First-principles data

With PET-MAD-S 1.6 (machine-learned potential), we obtain for CdZnSeTe in Pmm2 (-1% biaxial strain in the (001) plane) (remark: without LO-TO splitting) a highest zone-center phonon of 186 cm-1.
In experiments on GaN (P63mc), the highest zone-centre phonon is 692 cm⁻¹ (300 K, inelastic x-ray scattering). With GGA-PBE, we obtain for wurtzite GaN in #186 (remark: without LO-TO splitting) a highest zone-center phonon of 656 cm-1.
With PET-OMat-S (machine-learned potential), we obtain for ordered Hg0.25Zn0.75S0.75Se0.25 in #156 (remark: without LO-TO splitting) a highest zone-center phonon of 315 cm-1.
With r2SCAN meta-GGA, we obtain for ScGa2Al3N6 in P3m1 (remark: without LO-TO splitting) a highest zone-center phonon of 830 cm-1.